Simulation summary

1. La5Bi3 [P6_3/mcm, hexagonal]: r2SCAN shear modulus G 27 GPa, Young's modulus 70 GPa
2. Ca7Mg4PtO12 [P3m1, trigonal]: PBE0 atomic volume 12.1 Å³ per atom
3. Ir2Si [Pnma, orthorhombic], (111) face: r2SCAN surface energy σ 2.39 J m⁻²
4. Tb2In3Pb3 [Pmmm, orthorhombic]: r2SCAN+rVV10 E_f -0.48 eV per atom
5. GeC6As2H18Cl4 [P2_1/c, monoclinic]: r2SCAN+rVV10 magnetic moment 0.00 μ_B/atom
6. Bi2Mo3O12 [P21/c], Ga on Bi's site: r2SCAN, against HSE06's band edges acceptor ionization energy ΔE_A from the valence band edge 3.29 eV, trap depth of the deepest defect level, relative to the nearest band edge 0.39 eV
7. cubic lead titanate [Pm-3m, cubic]: HSE06 atomic volume 12.1 Å³ per atom [lab value: PbTiO3 (P4mm): volume 12.62 Å³/atom (298 K, diffraction)]
8. MgTa2N4 [Cmcm, orthorhombic], interstitial copper: r2SCAN, against HSE06's band edges trap depth of the deepest defect level, relative to the nearest band edge 0.25 eV